DFT results

crystal  symmetry  system  functional  remark  result  expt.
NaCuBr2  P4/mmm, #123  -  DFT (PBE)  -  second-order elastic constant C44 12.11 GPa  -
MoCrBi4  C2, #5  +2% uniaxial strain along [001]  DFT (PBEsol)  -  density of states within about 0.4 eV of the Fermi energy 0.802 states/eV per atom; highest spin moment of any atom 3.087 μB; E_strained − E_unstrained 2.728 meV/atom; σ (uniaxial, tension positive) 1.824 GPa  -
Hg3ZnTe4  P-4m2  -  DFT (r2SCAN)  without LO-TO splitting  maximum zone-center phonon frequency (no LO-TO splitting) 170 cm⁻¹  -
Li2CdSi  P-6m2, #187  -  DFT (PBEsol)  -  ΔHf 0.3 eV atom⁻¹  -
TaNbN  Cm  +0.8% uniaxial strain along [100]  MACE-MPA-0 (machine-learned potential)  -  V/N 14 Å³/atom  -
TaNbMoP3  Amm2, #38  -  PET-MAD-S 1.6 (machine-learned potential)  -  Hill shear modulus 113.5 GPa; aggregate Young's modulus Y (VRH) 280.2 GPa; νH 0.234; aggregate compressional wave velocity VP 6.259 km/s; polycrystalline transverse sound velocity 3.688 km/s; Debye characteristic temperature from elastic data 489.7 K  -
CuPt-ordered InGaAs2  R3m  +1% biaxial strain in the (0001) plane, other dimensions held  DFT (PBE)  -  mean nearest-neighbour (NN) spacing 2.552 Å; shortest bond length from Ga to its first coordination sphere 2.492 Å; longest Ga–neighbour distance in the first coordination sphere 2.578 Å  -
WSeS  P-6m2  -  DFT (LDA)  -  calculated smallest direct gap 1.556 eV  WSeS (alloy, P63/mmc): optical gap = 1.77 eV (1 layer, micro-photoluminescence peak)